Simulation summary

When CuGaS2 (I-42d) is measured, the density is 4.35 g/cm³ (gallite, calculated from X-ray cell).
Q: What does r²SCAN give for chalcopyrite CuGaS<sub>2</sub>?
A: The density ρ is 4.41 g/cm^3 and the E<sub>coh</sub> per atom is 3.87 eV per atom.

Measurements on ZrAs (P63/mmc) find a volume of 20.16 Å³/atom (diffraction).
Q: What does PBE give for rock-salt ZrAs?
A: The volume per atom is 20 Å^3/atom.

Q: What does r²SCAN give for CsDy(SO<sub>4</sub>)<sub>2</sub> (No. 164) (remark: 4f moments left out)?
A: The magnetization M is 0.0 μB per atom.

Task: estimate the r²SCAN result for the (011) face of Ca<sub>2</sub>AcMg<sub>4</sub>Ge<sub>4</sub> (No. 71).
Answer: workfunction 2.5 eV

Task: estimate the r²SCAN result for ScCuPb (No. 186).
Answer: computed VBM–CBM gap 0.0 eV

Q: What does r2SCAN+rVV10 give for the (110) face of AcH<sub>3</sub> (No. 225)?
A: The surface energy per unit area is 1.0 J/m².

Task: estimate the VASP (PBEsol with hybrid band edges) result for CuI doped to 10^16 cm⁻³ with lithium and grown at 225 °C with the anion chemical potential a fraction 0.7 of the way from the anion-poor to the anion-rich limit.
Answer: log₁₀ of the hole density in cm⁻³ 18.65, acceptor binding energy 0.150 eV, common logarithm of the compensating charge per cubic centimetre 16.84 and dopant supersaturation -0.516 eV

In the lab, Li2SO4·H2O (P21) shows a volume of 10.33 Å³/atom (diffraction).
Q: What does r²SCAN give for Li<sub>2</sub>SO<sub>4</sub>·H<sub>2</sub>O (No. 4)?
A: The volume per atom is 10 Å^3/atom.